First-principles data

CuAu-type InCuTe<sub>2</sub>
functional: DFT-PBEsol
cell volume per atom: 29.6 Å³ per atom
measured: InCuTe2 (I-42d): volume 29.33 Å³/atom (diffraction)

Hf<sub>2</sub>Ti<sub>2</sub>O (P-3m1, No. 164)
functional: DFT-HSE06
cell volume per atom: 16.4 Å³ per atom

AgBaIrH6 (F-43m)
functional: DFT-r2SCAN
cell volume per atom: 12.3 Å³ per atom

TiNbNi<sub>2</sub>Zn<sub>2</sub> (P-3m1, No. 164), at 20 GPa
functional: rVV10
cell volume per atom: 12.6 Å³ per atom

MgGaAlSeS2Te (P1)
functional: DFT (LDA)
cell volume per atom: 24.2 Å³ per atom

CaInSnH (P3m1, No. 156)
functional: optB88-vdW
cell volume per atom: 23.0 Å³ per atom

TaW<sub>2</sub>Mo (Immm, No. 71)
functional: DFT-HSE06
cell volume per atom: 16.2 Å³ per atom

CdRh<sub>2</sub>Sn (Fm-3m, No. 225)
functional: HISS
cell volume per atom: 16.0 Å³ per atom

CuAl2-type FeGe<sub>2</sub>, at 6 GPa
functional: DFT-r2SCAN
cell volume per atom: 13.6 Å³ per atom

Rb<sub>2</sub>AlH<sub>5</sub> (P4/mmm, No. 123)
functional: DFT (LDA)
cell volume per atom: 15.9 Å³ per atom

CrCoPd2 (P4/mmm)
functional: DFT-r2SCAN
remark: doubtful
cell volume per atom: 14.0 Å³ per atom

Pd<sub>3</sub>In (Pm-3m, No. 221), -1.5% biaxial strain in the (111) plane
functional: DFT-HSE06
cell volume per atom: 15.8 Å³ per atom

Cd<sub>4</sub>HgSSe<sub>4</sub> (R3m, No. 160), +0.8% biaxial strain in the (0001) plane
functional: DFT-PBEsol
cell volume per atom: 27.8 Å³ per atom

GaAlSb<sub>2</sub> (C2/m, No. 12)
functional: PET-OMat-S+D3(BJ) (machine-learned potential)
cell volume per atom: 29.3 Å³ per atom

In<sub>3</sub>Ga<sub>2</sub>P<sub>4</sub>Sb (R3m, No. 160)
functional: DFT-r2SCAN
cell volume per atom: 25.2 Å³ per atom

tetragonal PbTiO<sub>3</sub> (P4mm, No. 99)
functional: DFT-r2SCAN
cell volume per atom: 13.2 Å³ per atom
measured: volume 12.68 Å³/atom (298 K, diffraction)

Rb<sub>2</sub>BaThS<sub>4</sub> (P2/m, No. 10)
functional: DFT-PBEsol
cell volume per atom: 31.1 Å³ per atom

TiS (P63/mmc), -1.2% uniaxial strain along [1-100]
functional: PET-MAD-S 1.6 (machine-learned potential)
cell volume per atom: 14.8 Å³ per atom
measured: unstrained TiS (P63/mmc): volume 15.18 Å³/atom (diffraction)

CsH (R3m, No. 160)
functional: TPSS
cell volume per atom: 32.4 Å³ per atom
measured: CsH (Fm-3m): volume 32.40 Å³/atom (diffraction)

NbAu<sub>4</sub> (I4/m, No. 87), -1.6% uniaxial strain along [001]
functional: DFT-HSE06
cell volume per atom: 17.2 Å³ per atom

BaPdTe (I4<sub>1</sub>md, No. 109)
functional: DFT-r2SCAN
cell volume per atom: 29.6 Å³ per atom

TiWCr2 (Fm-3m)
functional: DFT-r2SCAN
cell volume per atom: 13.6 Å³ per atom

Hf3TaO (Pm-3m)
functional: r2SCAN+SOC
cell volume per atom: 17.4 Å³ per atom

BaMgSe<sub>2</sub> (P4/mmm, No. 123)
functional: PET-OMAD-S (machine-learned potential)
cell volume per atom: 29.3 Å³ per atom